We ran HSE06 hybrid DFT on orthorhombic BaLi$_2$Se$_2$SnTe$_2$ (Fmm2) (constrained to the Li$_2$SrSnTe$_2$Se$_2$ lattice) and found that its calculated smallest direct gap is 1.741 eV.
When tetragonal GeSi$_7$ (P$\bar{4}$m2) is calculated with TASK, the calculated smallest direct gap is 1.160 eV.
As measured, Hf3S5Se (alloy, P-3m1) has a band gap of 1.73 eV (300 K, optical absorption edge). When rhombohedral Hf$_3$S$_5$Se (R3) is calculated with optB88-vdW, the calculated smallest direct gap is 1.562 eV.
We ran rev-vdW-DF2 on trigonal S$_5$Sn$_3$Te (P31m) and found that its calculated smallest direct gap is 0.892 eV.